Computed values

DFT-r2SCAN predicts that ordered Cd0.4Hg0.6Te (R3m) (-1% (0001) biaxial strain) (remark: without LO-TO splitting) has a top optical phonon of 153 cm⁻¹.
PET-OMat-S (machine-learned potential) gives BaCaIrAgN (Imma) (remark: without LO-TO splitting) a top optical phonon of 819 cm⁻¹.
HSE06+D3 gives PH2F3 (Cmcm) (at 2 GPa) (remark: without LO-TO splitting) a top optical phonon of 2704 cm⁻¹.
DFT-r2SCAN gives Ag2Te2Se (C2/m) (under +1.2% shear between [100] and [010]) (remark: without LO-TO splitting) a top optical phonon of 188 cm⁻¹.
DFT-HSE06 gives NaGaO2 (R-3m) (+1% biaxial strain in the (0001) plane) (remark: without LO-TO splitting) a top optical phonon of 576 cm⁻¹.
HSE12s gives Na2MoO2S2 (C2/c) (remark: without LO-TO splitting) a top optical phonon of 951 cm⁻¹.
DFT-HSE06 predicts that HfNb4 (R-3m) (remark: without LO-TO splitting) has a top optical phonon of 170 cm⁻¹.
BEEF-vdW gives NaGaSe2 (P-3m1) (remark: without LO-TO splitting) a top optical phonon of 263 cm⁻¹.
DFT-r2SCAN gives Ti2Pt2Cu2InAl (P-4m2) (remark: without LO-TO splitting) a top optical phonon of 311 cm⁻¹.
DFT-PBEsol gives SrCaZrPbO6 (R3) (-1.6% uniaxial strain along [1-100]) (remark: without LO-TO splitting) a top optical phonon of 697 cm⁻¹.
DFT-HSE06 gives TaRuPt4 (F-43m) (remark: without LO-TO splitting) a top optical phonon of 312 cm⁻¹.
DFT-PBEsol predicts that Pb2HgS3 (Cmcm) (remark: without LO-TO splitting) has a top optical phonon of 265 cm⁻¹.
PET-OMAD-S (machine-learned potential) predicts that ordered In0.75Al0.25As (P3m1) (remark: without LO-TO splitting) has a top optical phonon of 339 cm⁻¹.
HISS gives MoCuZn2 (P4/mmm) (remark: without LO-TO splitting) a top optical phonon of 238 cm⁻¹.
DFT-r2SCAN gives 33R-SiC (remark: without LO-TO splitting) a top optical phonon of 967 cm⁻¹. Experimentally, SiC (3-layer polytype, F-43m) has a highest zone-centre phonon of 795 cm⁻¹ (Raman).
PET-OMAD-S (machine-learned potential) gives MoNbPd4 (Pmmm) (remark: without LO-TO splitting) a top optical phonon of 221 cm⁻¹.
DFT-r2SCAN predicts that NbVFe (Imma) (+2.4% biaxial strain in the (010) plane) (remark: doubtful; without LO-TO splitting) has a top optical phonon of 381 cm⁻¹.
PET-MAD-S 1.6 (machine-learned potential) gives RaMgPH (P3m1) (remark: without LO-TO splitting) a top optical phonon of 1045 cm⁻¹.
PET-MAD-S 1.6 (machine-learned potential) predicts that Zr2TiAg (P4/mmm) (remark: doubtful: it relaxed to a cell whose proportions differ from the given one's by over 8%; without LO-TO splitting) has a top optical phonon of 207 cm⁻¹.
PET-OMAD-S (machine-learned potential) predicts that ordered InP0.25Sb0.75 (R3m) (-4.5% (0001) biaxial strain) (remark: without LO-TO splitting) has a top optical phonon of 302 cm⁻¹.
MACE-MPA-0 (machine-learned potential) gives AgMgBi (C2/m) (remark: without LO-TO splitting) a top optical phonon of 199 cm⁻¹.
BLYP predicts that Ca2HgP2 (I4/mmm) (remark: without LO-TO splitting) has a top optical phonon of 326 cm⁻¹.
DFT-PBEsol gives Hf2Al (I4/mcm) (remark: without LO-TO splitting) a top optical phonon of 424 cm⁻¹.
SevenNet-l3i5 (machine-learned potential) predicts that TiIrCoIn (F-43m) (remark: without LO-TO splitting) has a top optical phonon of 174 cm⁻¹.
DFT-PBEsol gives Ba2CoAuN (P4/mmm) (remark: without LO-TO splitting) a top optical phonon of 806 cm⁻¹.
DFT-r2SCAN predicts that Hg2Mg2STe2Se (Amm2) (remark: without LO-TO splitting) has a top optical phonon of 312 cm⁻¹.
DFT-HSE06 predicts that half-Heusler MgPtSb (F-43m) (+0.5% biaxial strain in the (110) plane) (remark: without LO-TO splitting) has a top optical phonon of 240 cm⁻¹.
SevenNet-l3i5 (machine-learned potential) gives Ir4Ga3Ge (P4/mmm) (on the lattice of Co4Ga3Ge) (remark: without LO-TO splitting) a top optical phonon of 277 cm⁻¹.
DFT-PBEsol predicts that CuInC4N4 (P-43m) (remark: doubtful: two programs disagree under PBEsol; without LO-TO splitting) has a top optical phonon of 2223 cm⁻¹.
DFT (LDA) gives Sc2C (P-3m1) (+1% (0001) biaxial strain) (remark: without LO-TO splitting) a top optical phonon of 473 cm⁻¹.
DFT-r2SCAN gives LiH (R3m) (-4.5% (0001) biaxial strain) (remark: without LO-TO splitting) a top optical phonon of 1233 cm⁻¹. Experimentally, unstrained LiH (Fm-3m) has a highest zone-centre phonon of 590.4 cm⁻¹ (zone-centre TO phonon).
PET-OMAD-S (machine-learned potential) predicts that MgPb3SnTe5 (R3m) (remark: without LO-TO splitting) has a top optical phonon of 202 cm⁻¹.